{"compound": "BK₂NaP₂", "space_group": "C2/m, no. 12", "method": "DFT (LDA)", "calculated largest gap near E_F [eV]": 1.562, "calculated E_gap (HOMO-LUMO) [eV]": 1.562}
{"compound": "SSn", "space_group": "P2₁/m, no. 11", "system": "P(S), 1 in 16", "experiment": "undoped SSn (orthorhombic (GeS-type, Pnma)): band gap 1.16 eV (single crystal, 20 K, x-polarised optical absorption)", "method": "hybrid DFT (HSE06)", "calculated largest gap near E_F [eV]": 0.374, "calculated E_gap (HOMO-LUMO) [eV]": 0.000}
{"compound": "SrMg2CrN4", "space_group": "Pmn21", "system": "P substituting for N (site 1 of 3), 1 in 16", "method": "hybrid DFT (HSE06)", "calculated largest gap near E_F [eV]": 2.356, "calculated E_gap (HOMO-LUMO) [eV]": 2.356}
{"compound": "Al7P3As4", "space_group": "R3m", "method": "rMS-RPBEl", "calculated largest gap near E_F [eV]": 1.617, "calculated E_gap (HOMO-LUMO) [eV]": 1.617}
{"compound": "AcBrHI", "space_group": "R3m, no. 160", "system": "Cl(Br), 1 in 7", "method": "DD-r²SCANH", "calculated largest gap near E_F [eV]": 5.652, "calculated E_gap (HOMO-LUMO) [eV]": 5.652}
{"compound": "HgZn2Se3", "space_group": "Cc", "system": "S substituting for Se (site 2 of 3), 1 in 18", "method": "hybrid DFT (HSE06)", "calculated largest gap near E_F [eV]": 1.414, "calculated E_gap (HOMO-LUMO) [eV]": 1.414}
{"compound": "Sn2Ge3SeTe4", "space_group": "Cm", "system": "neutral Ge vacancy (site 3 of 3), 30-atom cell", "method": "hybrid DFT (HSE06)", "calculated largest gap near E_F [eV]": 0.558, "calculated E_gap (HOMO-LUMO) [eV]": 0.000}
{"compound": "perovskite F₃KZn", "space_group": "Pm3̄m, no. 221", "system": "Na(K), 1 in 8", "method": "HSE06@PBE", "calculated largest gap near E_F [eV]": 6.235, "calculated E_gap (HOMO-LUMO) [eV]": 6.235}
{"compound": "alpha-GeSe", "space_group": "Pnma", "system": "Si substituting for Ge, 1 in 16", "experiment": "undoped GeSe (Pnma): band gap 1.2 eV (optical)", "method": "DD-RSH-CAM", "calculated largest gap near E_F [eV]": 1.383, "calculated E_gap (HOMO-LUMO) [eV]": 1.383}
{"compound": "MgGa2Se2Te2", "space_group": "P1", "system": "Cu substituting for Mg, 1 in 5", "method": "DFT (r2SCAN)", "calculated largest gap near E_F [eV]": 1.810, "calculated E_gap (HOMO-LUMO) [eV]": 0.000}
{"compound": "Ca₂SrTe₃", "space_group": "P3̄m1, no. 164", "system": "P(Te) (next to 6 Ca), 16.7% P", "method": "SCAN", "calculated largest gap near E_F [eV]": 1.047, "calculated E_gap (HOMO-LUMO) [eV]": 0.312}
{"compound": "GeS₇Sb₄", "space_group": "P2₁/m, no. 11", "method": "optB88-vdW", "calculated largest gap near E_F [eV]": 1.034, "calculated E_gap (HOMO-LUMO) [eV]": 1.034}
{"compound": "LiLa2AuO2Te2", "space_group": "P-4m2", "system": "neutral Au-on-Te antisite, 32-atom cell", "method": "DFT (r2SCAN)", "calculated largest gap near E_F [eV]": 0.436, "calculated E_gap (HOMO-LUMO) [eV]": 0.000}
{"compound": "SrBi2O4", "space_group": "C2/m", "system": "Pd substituting for Bi (site 2 of 2), 25% Pd", "method": "TASK", "calculated largest gap near E_F [eV]": 0.674, "calculated E_gap (HOMO-LUMO) [eV]": 0.000}
{"compound": "Ca4NiO6", "space_group": "R-3c", "method": "hybrid DFT (HSE06)", "calculated largest gap near E_F [eV]": 3.140, "calculated E_gap (HOMO-LUMO) [eV]": 3.140}
{"compound": "chalcopyrite AgGaSe₂", "experiment": "band gap 1.76 eV (single crystal, 295 K, optical absorption edge)", "method": "TASK", "calculated largest gap near E_F [eV]": 1.497, "calculated E_gap (HOMO-LUMO) [eV]": 1.497}